cubic ZrPbO₃ | GGA-PBEsol | density 8.089 g/cm³ | mean distance to the nearest neighbour 2.243 Å | lattice constant a 4.143 Å | shortest distance from Pb to another atom 2.930 Å; vs lab value: density 7.9826 g/cm³ (cubic perovskite, 520 K, X-ray density from lattice constant), a = 4.16 Å (cubic perovskite, paraelectric, 523 K)
Nb2VSi6 (space group C222) | GGA-PBEsol | formation energy -0.62 eV/atom
Fe3GeS4O (space group P-6m2) | GGA-PBE | density of states within about 0.2 eV of the Fermi level 1.051 states/eV per atom | spin polarisation near the Fermi level -46.70 % | largest spin moment on one atom 3.270 μB
cubic AlCuZrHf (space group F4̄3m, No. 216) | GGA-PBE | volume 18.4 Å³/atom
orthorhombic Ti₂CN (space group Pmm2, No. 25), +0.8% uniaxial strain along [010] | GGA-PBEsol | volume 10.1 Å³/atom
hexagonal CrWTe₄ (space group P6̄m2, No. 187) | rev-vdW-DF2 (remark: doubtful: the run may have ended in a false, metastable or unconverged electronic or spin state) | density of states within about 0.2 eV of the Fermi level 0.409 states/eV per atom | spin polarisation near the Fermi level 68.27 % | largest spin moment on one atom 2.291 μB
hexagonal AuCs₃Te (space group P6₃/mmc, No. 194) | GGA-PBEsol | volume 60.6 Å³/atom
L10 PdNi (space group P4/mmm) | PET-OMat-S (machine-learned potential) | formation energy 0.02 eV/atom
V3Pb (space group P63/mmc), -0.5% biaxial strain in the (0001) plane | r²SCAN | volume 16.0 Å³/atom; vs lab value: unstrained V3Pb (Pm-3n): volume 15.04 Å³/atom (diffraction)
tetragonal PtCoGeSi (space group P4mm, No. 99) | PET-OMat-S (machine-learned potential) | formation energy -0.30 eV/atom
orthorhombic IrRu₂ (space group Immm, No. 71) | SevenNet-l3i5 (machine-learned potential) | formation energy 0.00 eV/atom
orthorhombic TaTiO₄ (space group Cmmm, No. 65) | LDA | density of states within about 0.2 eV of the Fermi level 0.658 states/eV per atom | largest spin moment on one atom 0.001 μB